Ba2Bi2Si4O13 [#15] (at 300 K) was studied in r2SCAN, where its lattice heat conductivity equals 1.6 W/m·K, its isotopically pure lattice thermal conductivity equals 1.6 W/m·K, its lattice thermal conductivity including grain-boundary scattering (100 nm grains) equals 1.4 W/m·K, its thermal diffusivity of the lattice equals 0.79 mm²/s, its heat capacity at constant volume (C_v) equals 2.04 MJ/(m³ K) and its anharmonic phonon linewidth as a percentage of phonon frequency (weighted by heat capacity) equals 2.7.
Within r2SCAN, lithium thiogallate [#33] (at 300 K) is found to have an a-axis phonon thermal conductivity κ_ph of 12 W/m·K, a lattice thermal conductivity along [010] of 11 W/m·K and a LTC along the c-axis of 14 W/m·K. As measured, it has a thermal conductivity of 9.11 W/(m K) (along b, at 296.7 K, by the laser flash method, on a single crystal) and a thermal conductivity of 10.06 W/(m K) (along c, 296.6 K, laser flash).
Within r²SCAN+U, FeIn2O4 [#141] (at 300 K) is found to have a lattice heat conductivity of 11 W/m·K, an isotopically pure lattice thermal conductivity of 11 W/m·K, a lattice thermal conductivity including grain-boundary scattering (100 nm grains) of 5.4 W/m·K, a thermal diffusivity of the lattice of 4.1 mm²/s, a heat capacity at constant volume (C_v) of 2.58 MJ/(m³ K) and an anharmonic phonon linewidth as a percentage of phonon frequency (weighted by heat capacity) of 2.0.
Within r2SCAN, ZnMnInS4 [#74] (at 300 K) (remark: metallic, and in good metals electrons carry most of the heat; the lattice part leaves out scattering by electrons, so may be too high) is found to have a lattice heat conductivity of 4.9 W/m·K, an isotopically pure lattice thermal conductivity of 4.9 W/m·K, a lattice thermal conductivity including grain-boundary scattering (100 nm grains) of 2.6 W/m·K, a thermal diffusivity of the lattice of 2.6 mm²/s, a heat capacity at constant volume (C_v) of 1.90 MJ/(m³ K) and an anharmonic phonon linewidth as a percentage of phonon frequency (weighted by heat capacity) of 2.8.
Within r²SCAN+U, Fe(SeO3)F [P21/c] (at 300 K) is found to have an a-axis phonon thermal conductivity κ_ph of 4.3 W/m·K, a lattice thermal conductivity along [010] of 3.9 W/m·K and a LTC along the c-axis of 5.7 W/m·K.
Within r²SCAN+rVV10, InGeAsS [P3m1] (at 300 K) is found to have a lattice heat conductivity of 15 W/m·K, an isotopically pure lattice thermal conductivity of 15 W/m·K, a lattice thermal conductivity including grain-boundary scattering (100 nm grains) of 7.9 W/m·K, a thermal diffusivity of the lattice of 9.7 mm²/s, a heat capacity at constant volume (C_v) of 1.52 MJ/(m³ K) and an anharmonic phonon linewidth as a percentage of phonon frequency (weighted by heat capacity) of 0.58.
MgCdS2 [#115] (at 300 K) was studied in r2SCAN, where its a-axis phonon thermal conductivity κ_ph equals 10 W/m·K, its lattice thermal conductivity along [010] equals 10 W/m·K and its LTC along the c-axis equals 6.5 W/m·K.
Within r²SCAN+rVV10, Se2S [#5] (at 600 K) is found to have an a-axis phonon thermal conductivity κ_ph of 0.47 W/m·K, a lattice thermal conductivity along [010] of 0.38 W/m·K and a LTC along the c-axis of 1.9 W/m·K.
Ag2BeSiTe4 [#82] (at 300 K) was studied in r²SCAN+rVV10, where its lattice heat conductivity equals 1.5 W/m·K, its isotopically pure lattice thermal conductivity equals 1.5 W/m·K, its lattice thermal conductivity including grain-boundary scattering (100 nm grains) equals 0.99 W/m·K, its thermal diffusivity of the lattice equals 1.1 mm²/s, its heat capacity at constant volume (C_v) equals 1.39 MJ/(m³ K) and its anharmonic phonon linewidth as a percentage of phonon frequency (weighted by heat capacity) equals 2.7.
Within r²SCAN+U, Ca2NiMnO6 [#149] (at 600 K) is found to have a lattice heat conductivity of 7.8 W/m·K, an isotopically pure lattice thermal conductivity of 7.8 W/m·K, a lattice thermal conductivity including grain-boundary scattering (100 nm grains) of 6.4 W/m·K, a thermal diffusivity of the lattice of 2.5 mm²/s, a heat capacity at constant volume (C_v) of 3.07 MJ/(m³ K) and an anharmonic phonon linewidth as a percentage of phonon frequency (weighted by heat capacity) of 2.9.
Within r2SCAN, LaMg2VN4 [#31] (at 300 K) is found to have a lattice heat conductivity of 7.3 W/m·K, an isotopically pure lattice thermal conductivity of 7.4 W/m·K, a lattice thermal conductivity including grain-boundary scattering (100 nm grains) of 4.3 W/m·K, a thermal diffusivity of the lattice of 3.4 mm²/s, a heat capacity at constant volume (C_v) of 2.18 MJ/(m³ K) and an anharmonic phonon linewidth as a percentage of phonon frequency (weighted by heat capacity) of 1.3.
KCrP2S7 [#5] (at 300 K) was studied in r2SCAN, where its lattice heat conductivity equals 0.74 W/m·K, its isotopically pure lattice thermal conductivity equals 0.74 W/m·K, its lattice thermal conductivity including grain-boundary scattering (100 nm grains) equals 0.70 W/m·K, its thermal diffusivity of the lattice equals 0.50 mm²/s, its heat capacity at constant volume (C_v) equals 1.47 MJ/(m³ K) and its anharmonic phonon linewidth as a percentage of phonon frequency (weighted by heat capacity) equals 4.2.
molybdenum ditelluride [#187] (at 300 K) was studied in r²SCAN+rVV10, where its lattice heat conductivity equals 18 W/m·K, its isotopically pure lattice thermal conductivity equals 19 W/m·K, its lattice thermal conductivity including grain-boundary scattering (100 nm grains) equals 8.6 W/m·K, its thermal diffusivity of the lattice equals 12 mm²/s, its heat capacity at constant volume (C_v) equals 1.50 MJ/(m³ K) and its anharmonic phonon linewidth as a percentage of phonon frequency (weighted by heat capacity) equals 0.41. As measured, MoTe2 (P63/mmc) has a thermal conductivity of 2.5 W/(m K) (single crystal, along c, 300 K, TDTR).
Within r²SCAN+rVV10, MgBe2Te3 [#9] (at 600 K) is found to have an a-axis phonon thermal conductivity κ_ph of 7.0 W/m·K, a lattice thermal conductivity along [010] of 6.5 W/m·K and a LTC along the c-axis of 6.9 W/m·K.
Within r2SCAN, LiBa2Fe2N3 [#15] (at 600 K) is found to have a lattice heat conductivity of 1.7 W/m·K, an isotopically pure lattice thermal conductivity of 1.7 W/m·K, a lattice thermal conductivity including grain-boundary scattering (100 nm grains) of 1.5 W/m·K, a thermal diffusivity of the lattice of 0.75 mm²/s, a heat capacity at constant volume (C_v) of 2.29 MJ/(m³ K) and an anharmonic phonon linewidth as a percentage of phonon frequency (weighted by heat capacity) of 4.9.
Within r²SCAN+U, MnPtTeO6 [#163] (at 600 K) is found to have a lattice heat conductivity of 6.0 W/m·K, an isotopically pure lattice thermal conductivity of 6.0 W/m·K, a lattice thermal conductivity including grain-boundary scattering (100 nm grains) of 4.4 W/m·K, a thermal diffusivity of the lattice of 1.9 mm²/s, a heat capacity at constant volume (C_v) of 3.20 MJ/(m³ K) and an anharmonic phonon linewidth as a percentage of phonon frequency (weighted by heat capacity) of 1.8.
Within r2SCAN, SrRuVO6 [P3] (at 600 K) is found to have an a-axis phonon thermal conductivity κ_ph of 2.8 W/m·K, a lattice thermal conductivity along [010] of 2.8 W/m·K and a LTC along the c-axis of 1.6 W/m·K.
Zn2AlO2N [Cmc21] (at 600 K) was studied in r2SCAN, where its lattice heat conductivity equals 11 W/m·K, its isotopically pure lattice thermal conductivity equals 11 W/m·K, its lattice thermal conductivity including grain-boundary scattering (100 nm grains) equals 5.9 W/m·K, its thermal diffusivity of the lattice equals 3.3 mm²/s, its heat capacity at constant volume (C_v) equals 3.36 MJ/(m³ K) and its anharmonic phonon linewidth as a percentage of phonon frequency (weighted by heat capacity) equals 2.3.
FLiBe [#148] (at 300 K) was studied in r2SCAN, where its a-axis phonon thermal conductivity κ_ph equals 3.2 W/m·K, its lattice thermal conductivity along [010] equals 3.2 W/m·K and its LTC along the c-axis equals 4.3 W/m·K.
Within r2SCAN, Eu2(CN2)Cl2 [C2/m] (at 300 K) is found to have an a-axis phonon thermal conductivity κ_ph of 4.3 W/m·K, a lattice thermal conductivity along [010] of 3.9 W/m·K and a LTC along the c-axis of 2.9 W/m·K.
Within r²SCAN+rVV10, BaCa2P2 [#164] (at 600 K) is found to have a lattice heat conductivity of 2.1 W/m·K, an isotopically pure lattice thermal conductivity of 2.1 W/m·K, a lattice thermal conductivity including grain-boundary scattering (100 nm grains) of 1.5 W/m·K, a thermal diffusivity of the lattice of 1.5 mm²/s, a heat capacity at constant volume (C_v) of 1.33 MJ/(m³ K) and an anharmonic phonon linewidth as a percentage of phonon frequency (weighted by heat capacity) of 3.5.
Hf2ZrN4 [#63] (at 600 K) was studied in r2SCAN, where its lattice heat conductivity equals 5.9 W/m·K, its isotopically pure lattice thermal conductivity equals 5.9 W/m·K, its lattice thermal conductivity including grain-boundary scattering (100 nm grains) equals 4.9 W/m·K, its thermal diffusivity of the lattice equals 1.8 mm²/s, its heat capacity at constant volume (C_v) equals 3.20 MJ/(m³ K) and its anharmonic phonon linewidth as a percentage of phonon frequency (weighted by heat capacity) equals 3.9.
CaSn4Te5 [#71] (at 300 K) was studied in r²SCAN+rVV10, where its lattice heat conductivity equals 1.3 W/m·K, its isotopically pure lattice thermal conductivity equals 1.3 W/m·K, its lattice thermal conductivity including grain-boundary scattering (100 nm grains) equals 1.2 W/m·K, its thermal diffusivity of the lattice equals 0.99 mm²/s, its heat capacity at constant volume (C_v) equals 1.28 MJ/(m³ K) and its anharmonic phonon linewidth as a percentage of phonon frequency (weighted by heat capacity) equals 5.6.
α-VTeO4 (at 600 K) was studied in r²SCAN+U+rVV10, where its lattice heat conductivity equals 2.9 W/m·K, its isotopically pure lattice thermal conductivity equals 3.0 W/m·K, its lattice thermal conductivity including grain-boundary scattering (100 nm grains) equals 2.4 W/m·K, its thermal diffusivity of the lattice equals 1.0 mm²/s, its heat capacity at constant volume (C_v) equals 2.92 MJ/(m³ K) and its anharmonic phonon linewidth as a percentage of phonon frequency (weighted by heat capacity) equals 3.2.
Within r2SCAN, Sr2SnS3F2 [#62] (at 300 K) is found to have an a-axis phonon thermal conductivity κ_ph of 2.6 W/m·K, a lattice thermal conductivity along [010] of 1.7 W/m·K and a LTC along the c-axis of 1.9 W/m·K.
Within r2SCAN, rock salt strontium oxide (at 600 K) is found to have a lattice heat conductivity of 5.8 W/m·K, an isotopically pure lattice thermal conductivity of 5.8 W/m·K, a lattice thermal conductivity including grain-boundary scattering (100 nm grains) of 3.6 W/m·K, a thermal diffusivity of the lattice of 2.5 mm²/s, a heat capacity at constant volume (C_v) of 2.35 MJ/(m³ K) and an anharmonic phonon linewidth as a percentage of phonon frequency (weighted by heat capacity) of 6.8.
vanadium pentoxide [#12] (at 600 K) was studied in r²SCAN+rVV10, where its a-axis phonon thermal conductivity κ_ph equals 3.7 W/m·K, its lattice thermal conductivity along [010] equals 5.8 W/m·K and its LTC along the c-axis equals 2.2 W/m·K.
CaMgGe2O6 [#15] (at 300 K) was studied in r2SCAN, where its a-axis phonon thermal conductivity κ_ph equals 5.3 W/m·K, its lattice thermal conductivity along [010] equals 4.5 W/m·K and its LTC along the c-axis equals 7.1 W/m·K.
Within r2SCAN, wollastonite-type calcium metagermanate (at 300 K) is found to have an a-axis phonon thermal conductivity κ_ph of 2.9 W/m·K, a lattice thermal conductivity along [010] of 2.9 W/m·K and a LTC along the c-axis of 2.4 W/m·K.
LiMg2ReN4 [#31] (at 300 K) was studied in r2SCAN, where its a-axis phonon thermal conductivity κ_ph equals 14 W/m·K, its lattice thermal conductivity along [010] equals 15 W/m·K and its LTC along the c-axis equals 18 W/m·K.
perovskite Mn2FeSbO6 (at 300 K) was studied in r²SCAN+U, where its a-axis phonon thermal conductivity κ_ph equals 3.2 W/m·K, its lattice thermal conductivity along [010] equals 3.4 W/m·K and its LTC along the c-axis equals 3.4 W/m·K.
Co10Ge3O16 [R-3m] (at 300 K) was studied in r²SCAN+U, where its a-axis phonon thermal conductivity κ_ph equals 9.7 W/m·K, its lattice thermal conductivity along [010] equals 9.7 W/m·K and its LTC along the c-axis equals 10 W/m·K.